compound  space group  case  theory  result  experiment
(111) L12 Ni3Mn surface  Pm-3m, No. 221  6.1 Å slab  PW91  density of states within about 0.2 eV of the Fermi level 1.144 states/eV per atom; spin polarisation near the Fermi level -40.73 %; largest spin moment on one atom 3.744 μB  -
BiSbSe3  R3m, No. 160  freestanding sheet, 2 ML  DFT-HSE06  computed smallest direct gap 0.743 eV  -
3R-CuRhO2  -  -  DFT-r2SCAN  volume 11.8 Å³/atom  volume = 11.71 Å³/atom (diffraction)
ordered SnS0.5Se1.5  C2/m, No. 12  freestanding sheet, 2 ML  rSCAN  ionization potential 6.35 eV  -